Formula, Symmetry, Case, Functional, Remark, Result, measured
NiCo4Si10, Immm, -0.8% biaxial strain in the (001) plane, r2SCAN meta-GGA, -, density of states within about 0.4 eV of the Fermi energy 0.268 states/eV per atom; energy relative to the unstrained structure 1.748 meV/atom; mean in-plane stress (negative in compression) -2.896 GPa, -
Mo2TiReTe8, Pmm2, +1.12% shear strain between [100] and [010], r2SCAN meta-GGA, -, density of states within about 0.4 eV of the Fermi energy 0.518 states/eV per atom, -
AlB3As4, Imm2, at 3 GPa, GFN1-xTB (tight binding), "doubtful: the average over energy may be far from the value at the Fermi level itself, and can even change the other way", density of states within about 0.4 eV of the Fermi energy 0.148 states/eV per atom, -
L10 FePd, P4/mmm, spins ferromagnetic, GGA-PBE, -, density of states within about 0.4 eV of the Fermi energy 0.714 states/eV per atom; spin polarization near the Fermi level -58.22 %; largest on-site spin moment 2.872 Bohr magnetons, "FePd (P4/mmm): ordered moment = 3.01 μB (for Fe, extrapolated from room temperature to 0 K, by neutron diffraction)"
FeSnGe, Ima2, spins alternating (110) planes, GGA-PBE, -, density of states within about 0.4 eV of the Fermi energy 0.837 states/eV per atom; largest on-site spin moment 1.314 Bohr magnetons, -
Au4In7Sn, P-43m, -, PW91, -, density of states within about 0.4 eV of the Fermi energy 0.364 states/eV per atom, -
ordered W0.5Mo0.5TaS4, P3m1, -, r2SCAN meta-GGA, -, density of states within about 0.4 eV of the Fermi energy 0.313 states/eV per atom, -
ordered FeTa2S2.5Se2.5, Cm, spins ferromagnetic, r2SCAN+rVV10, -, density of states within about 0.4 eV of the Fermi energy 0.338 states/eV per atom; spin polarization near the Fermi level -41.26 %; largest on-site spin moment 2.079 Bohr magnetons, -
HfTi3Si4, Pmn21, Pmn21 order with 20% unlike pairs, GGA-PBEsol, -, density of states within about 0.4 eV of the Fermi energy 0.388 states/eV per atom, -
Al8NiCo2Fe, P4/mmm, at 4 GPa, SCAN, -, density of states within about 0.4 eV of the Fermi energy 0.543 states/eV per atom, -
W2CsC6, Fd-3m, -, GGA-PBE, "doubtful: the average over energy may be far from the value at the Fermi level itself, and can even change the other way", density of states within about 0.4 eV of the Fermi energy 0.276 states/eV per atom, -
Ti2MoC2Si, P63mc, -, LAK, -, density of states within about 0.4 eV of the Fermi energy 0.317 states/eV per atom, -
Co8MoTi3, R3m, -, GGA-PBE, -, density of states within about 0.4 eV of the Fermi energy 1.501 states/eV per atom, -
Mo2WTaSe8, Pmm2, -2.4% biaxial strain in the (010) plane, PBE+D3(BJ), doubtful, density of states within about 0.4 eV of the Fermi energy 0.300 states/eV per atom, -
Zn7Nb6, R-3m, -1.5% biaxial strain in the (0001) plane, DFT-LDA, -, density of states within about 0.4 eV of the Fermi energy 0.638 states/eV per atom; mean in-plane stress (negative in compression) -5.277 GPa, -
TiTaNb2Co8, R3m, +1.5% biaxial strain in the (0001) plane, GGA-PBEsol, -, density of states within about 0.4 eV of the Fermi energy 1.483 states/eV per atom; energy relative to the unstrained structure 8.042 meV/atom; mean in-plane stress (negative in compression) 7.140 GPa, -
ordered Hf0.25Zr0.75N, P-3m1, P-3m1 order with 25% unlike pairs, RPBE, -, density of states within about 0.4 eV of the Fermi energy 0.279 states/eV per atom; energy difference ΔE with respect to the P-6m2 ordered configuration 0.015 meV/atom, -
NiScP, Pnma, -, r2SCAN meta-GGA, -, density of states within about 0.4 eV of the Fermi energy 0.222 states/eV per atom, -
Sc2Ge2Te5, P-3m1, P-3m1 order with 0% unlike pairs, DFT-LDA, -, density of states within about 0.4 eV of the Fermi energy 0.522 states/eV per atom, -
WNbTa4CN5, Pm, "+2.25% uniaxial strain along [010], other dimensions held", GGA-PBE, -, "density of states within about 0.4 eV of the Fermi energy 0.158 states/eV per atom; energy relative to the unstrained structure 11.29 meV/atom; σ (uniaxial, tension positive) 13.75 GPa", -
ordered W0.75Mo0.25Ge0.25Si1.75, Pmm2, +0.75% shear strain between [001] and [010], GGA-PBEsol, -, density of states within about 0.4 eV of the Fermi energy 0.141 states/eV per atom; energy relative to the unstrained structure 0.485 meV/atom; τ 1.528 GPa, -
Ru3PbO8, Cmmm, -1% biaxial strain in the (001) plane, GGA-PBEsol, -, density of states within about 0.4 eV of the Fermi energy 0.568 states/eV per atom, -
RhCo, Imma, -, RPBE, -, density of states within about 0.4 eV of the Fermi energy 1.431 states/eV per atom; spin polarization near the Fermi level -26.10 %; largest on-site spin moment 1.872 Bohr magnetons, -
SnTlIn2Ti12, P-6m2, +0.75% uniaxial strain along [0001], r2SCAN+SOC, -, density of states within about 0.4 eV of the Fermi energy 1.046 states/eV per atom, -